{"formula": "SbVSe4", "sg": "No. 194", "xc": "PBE+D3(BJ)", "mean atomic volume [Å3/atom]": 22}
{"formula": "tetragonal BaTiO3", "sg": "No. 99", "case": "-3% uniaxial strain parallel to [001]", "xc": "rigid-ion Morse (force field)", "remark": "doubtful", "mean atomic volume [Å3/atom]": 13, "experiment": "unstrained BaTiO3 (P4mm): volume = 12.86 Å³/atom (diffraction)"}
{"formula": "scandium aluminum nitride Sc5AlN6", "sg": "No. 12", "xc": "GGA-PBEsol", "mean atomic volume [Å3/atom]": 11}
{"formula": "TiPO4", "sg": "No. 63", "case": "biaxially strained by +0.5% in the (010) plane", "xc": "GGA-PBEsol", "mean atomic volume [Å3/atom]": 11, "experiment": "unstrained TiPO4 (Cmcm): volume = 11.09 Å³/atom (diffraction)"}
{"formula": "magnesium zinc oxide MgZn3O4", "sg": "No. 6", "xc": "rigid-ion Morse (force field)", "mean atomic volume [Å3/atom]": 12}
{"formula": "GaAlAsP3", "sg": "No. 156", "xc": "r²SCAN", "mean atomic volume [Å3/atom]": 21}
{"formula": "gadolinium lanthanum oxide GdLaO3", "sg": "No. 156", "xc": "GGA-PBEsol", "mean atomic volume [Å3/atom]": 15}
{"formula": "chromium manganese boride Cr2MnB2", "sg": "No. 127", "xc": "MACE-MPA-0 (machine-learned potential)", "remark": "not the ground state", "mean atomic volume [Å3/atom]": 9}